We ran PET-OMat-S (machine-learned potential) on Ta3WVC5 [R3m] and found that its stiffness matrix element C44 is 208.1 GPa.
We ran MACE-MPA-0 (machine-learned potential) on LiCuH2 [P4/mmm] and found that its stiffness matrix element C44 is 29.21 GPa, its polycrystalline Poisson's ratio ν (Hill average) is 0.254, its longitudinal acoustic velocity (polycrystalline average) is 5.778 km s⁻¹, its aggregate shear-wave velocity V_S is 3.320 km s⁻¹ and its elastic-constant Debye temperature T_D is 541.7 K.
When TaTiCN [P3m1] is calculated with PET-OMAD-S (machine-learned potential), the stiffness matrix element C44 is 141.4 GPa, the polycrystalline Poisson's ratio ν (Hill average) is 0.263, the longitudinal acoustic velocity (polycrystalline average) is 6.928 km s⁻¹, the aggregate shear-wave velocity V_S is 3.929 km s⁻¹ and the elastic-constant Debye temperature T_D is 593.1 K.
When ordered CdS0.25Se0.25Te0.5 [P3m1] is calculated with DFT-PBE, the stiffness matrix element C44 is 11.69 GPa, the polycrystalline Poisson's ratio ν (Hill average) is 0.347, the longitudinal acoustic velocity (polycrystalline average) is 3.340 km s⁻¹, the aggregate shear-wave velocity V_S is 1.614 km s⁻¹ and the elastic-constant Debye temperature T_D is 170.2 K.
When KCuMnS2 [I-4m2] is calculated with DFT-PBEsol, the stiffness matrix element C44 is 12.41 GPa, the highest spin moment of any atom is 4.037 μ_B, the polycrystalline Poisson's ratio ν (Hill average) is 0.286, the longitudinal acoustic velocity (polycrystalline average) is 4.202 km s⁻¹, the aggregate shear-wave velocity V_S is 2.300 km s⁻¹ and the elastic-constant Debye temperature T_D is 282.4 K.
As measured, LaS (Fm-3m) has a Debye temperature of 276 K (calorimetric, low-temperature specific heat). We ran DFT-PBEsol on rock-salt LaS [Fm-3m] and found that its stiffness matrix element C44 is 23.61 GPa, its polycrystalline Poisson's ratio ν (Hill average) is 0.292, its longitudinal acoustic velocity (polycrystalline average) is 5.062 km s⁻¹, its aggregate shear-wave velocity V_S is 2.742 km s⁻¹ and its elastic-constant Debye temperature T_D is 313.7 K.
Measurements on unstrained GaAs (F-43m) find a Poisson's ratio of 0.24, a longitudinal speed of sound of 5150 m/s and a transverse speed of sound of 3.35 km/s (single crystal, 300 K, piezoelectrically active shear mode). Measurements on unstrained GaAs (phase not stated) find a Debye temperature of 345 K (listed as high-temperature value). When GaAs [P63mc] (on the lattice of InAs) is calculated with PBEsol+D3(BJ) (remark: doubtful), the stiffness matrix element C44 is 27.62 GPa, the polycrystalline Poisson's ratio ν (Hill average) is 0.068, the longitudinal acoustic velocity (polycrystalline average) is 3.889 km s⁻¹, the aggregate shear-wave velocity V_S is 2.648 km s⁻¹ and the elastic-constant Debye temperature T_D is 285.7 K.
In experiments on HfO2 (phase not stated), the Poisson's ratio is 0.25 (bulk value). We ran PET-MAD-S 1.6+D3(BJ) (machine-learned potential) on tetragonal HfO2 and found that its stiffness matrix element C44 is 21.78 GPa and its polycrystalline Poisson's ratio ν (Hill average) is 0.345.
We ran PET-MAD-S 1.6 (machine-learned potential) on ZrSiO [P4/nmm] and found that its stiffness matrix element C44 is 106.2 GPa, its polycrystalline Poisson's ratio ν (Hill average) is 0.216, its longitudinal acoustic velocity (polycrystalline average) is 7.549 km s⁻¹, its aggregate shear-wave velocity V_S is 4.544 km s⁻¹ and its elastic-constant Debye temperature T_D is 631.9 K.
When ZnPbSeTe [P3m1] is calculated with MACE-MPA-0 (machine-learned potential) (remark: doubtful: the cell is unstable against strain in DFT), the stiffness matrix element C44 is 0.31 GPa and the polycrystalline Poisson's ratio ν (Hill average) is 0.401.
We ran PET-MAD-S 1.6+D3(BJ) (machine-learned potential) on ordered Sc0.4Ga0.2Al0.4N [R-3m] and found that its stiffness matrix element C44 is 157.1 GPa, its polycrystalline Poisson's ratio ν (Hill average) is 0.210, its longitudinal acoustic velocity (polycrystalline average) is 9.735 km s⁻¹, its aggregate shear-wave velocity V_S is 5.901 km s⁻¹ and its elastic-constant Debye temperature T_D is 915.5 K.
When HfSiC2 [P3m1] is calculated with PET-OMat-S (machine-learned potential), the stiffness matrix element C44 is 16.31 GPa and the polycrystalline Poisson's ratio ν (Hill average) is 0.364.
When ordered Ga1.5In0.5O3 [R3] is calculated with GFN1-xTB (tight binding), the stiffness matrix element C44 is 9.03 GPa, the polycrystalline Poisson's ratio ν (Hill average) is 0.417, the longitudinal acoustic velocity (polycrystalline average) is 4.894 km s⁻¹, the aggregate shear-wave velocity V_S is 1.844 km s⁻¹ and the elastic-constant Debye temperature T_D is 279.5 K.
Measurements on InN (P63mc) find a Vickers hardness of 11.2 GPa and a Debye temperature of 660 K (calorimetric, fit over narrow temperature range, heat capacity Debye fit). Measurements on InN (P63mc) find a C44 of 55 GPa (film, grazing-incidence inelastic x-ray scattering). We ran DFT-PBEsol on wurtzite InN [P63mc] (remark: doubtful) and found that its stiffness matrix element C44 is 46.36 GPa, its polycrystalline Poisson's ratio ν (Hill average) is 0.329, its empirically estimated Vickers hardness is 7.908 GPa, its longitudinal acoustic velocity (polycrystalline average) is 5.461 km s⁻¹, its aggregate shear-wave velocity V_S is 2.757 km s⁻¹ and its elastic-constant Debye temperature T_D is 368.9 K.
We ran SevenNet-l3i5 (machine-learned potential) on BaAlGaO3F2 [P-62c] and found that its stiffness matrix element C44 is 55.64 GPa, its polycrystalline Poisson's ratio ν (Hill average) is 0.299, its longitudinal acoustic velocity (polycrystalline average) is 5.388 km s⁻¹, its aggregate shear-wave velocity V_S is 2.886 km s⁻¹ and its elastic-constant Debye temperature T_D is 401.7 K.
We ran PET-OMat-S (machine-learned potential) on AlBP2 [R3m] and found that its stiffness matrix element C44 is 63.78 GPa, its polycrystalline Poisson's ratio ν (Hill average) is 0.229, its empirically estimated Vickers hardness is 10.41 GPa, its longitudinal acoustic velocity (polycrystalline average) is 8.755 km s⁻¹, its aggregate shear-wave velocity V_S is 5.189 km s⁻¹ and its elastic-constant Debye temperature T_D is 676.7 K.
When ordered AlSb0.5As0.5 [P-4m2] (on the lattice of Ga2SbAs) is calculated with SevenNet-0 (machine-learned potential), the stiffness matrix element C44 is 27.74 GPa, the polycrystalline Poisson's ratio ν (Hill average) is 0.321, the longitudinal acoustic velocity (polycrystalline average) is 4.633 km s⁻¹, the aggregate shear-wave velocity V_S is 2.381 km s⁻¹ and the elastic-constant Debye temperature T_D is 265.5 K.
We ran SevenNet-l3i5 (machine-learned potential) on ordered Hg0.2Zn0.8Se0.6Te0.4 [R3m] and found that its stiffness matrix element C44 is 15.49 GPa.
We ran PET-OMAD-S (machine-learned potential) on Ga3Al3AsSb5 [P3m1] and found that its stiffness matrix element C44 is 24.81 GPa, its polycrystalline Poisson's ratio ν (Hill average) is 0.270, its empirically estimated Vickers hardness is 4.202 GPa, its longitudinal acoustic velocity (polycrystalline average) is 4.271 km s⁻¹, its aggregate shear-wave velocity V_S is 2.399 km s⁻¹ and its elastic-constant Debye temperature T_D is 262.1 K.
We ran DFT-PBE on Ga2NAs [P-4m2] and found that its stiffness matrix element C44 is 65.62 GPa, its polycrystalline Poisson's ratio ν (Hill average) is 0.292, its empirically estimated Vickers hardness is 6.796 GPa, its longitudinal acoustic velocity (polycrystalline average) is 5.260 km s⁻¹, its aggregate shear-wave velocity V_S is 2.852 km s⁻¹ and its elastic-constant Debye temperature T_D is 367.5 K.
When 2H-SiC [P63mc] (started as wurtzite) is calculated with PET-OMAD-S (machine-learned potential), the stiffness matrix element C44 is 155.6 GPa and the total-energy difference E − E_P63mc is 4.66 meV/atom.
We ran MACE-MPA-0 (machine-learned potential) on Ta5SiC6 [P31m] and found that its stiffness matrix element C44 is 91.41 GPa, its polycrystalline Poisson's ratio ν (Hill average) is 0.365, its longitudinal acoustic velocity (polycrystalline average) is 5.186 km s⁻¹, its aggregate shear-wave velocity V_S is 2.390 km s⁻¹ and its elastic-constant Debye temperature T_D is 344.6 K.
We ran MACE-MPA-0+D3(BJ) (machine-learned potential) on ordered InTe0.25Se0.5S0.25 [P3m1] and found that its stiffness matrix element C44 is 7.37 GPa and its polycrystalline Poisson's ratio ν (Hill average) is 0.293.
We ran EAM (force field) on PtPdNi2 [P4mm] and found that its stiffness matrix element C44 is 88.96 GPa, its polycrystalline Poisson's ratio ν (Hill average) is 0.362, its longitudinal acoustic velocity (polycrystalline average) is 4.427 km s⁻¹, its aggregate shear-wave velocity V_S is 2.057 km s⁻¹ and its elastic-constant Debye temperature T_D is 295.0 K.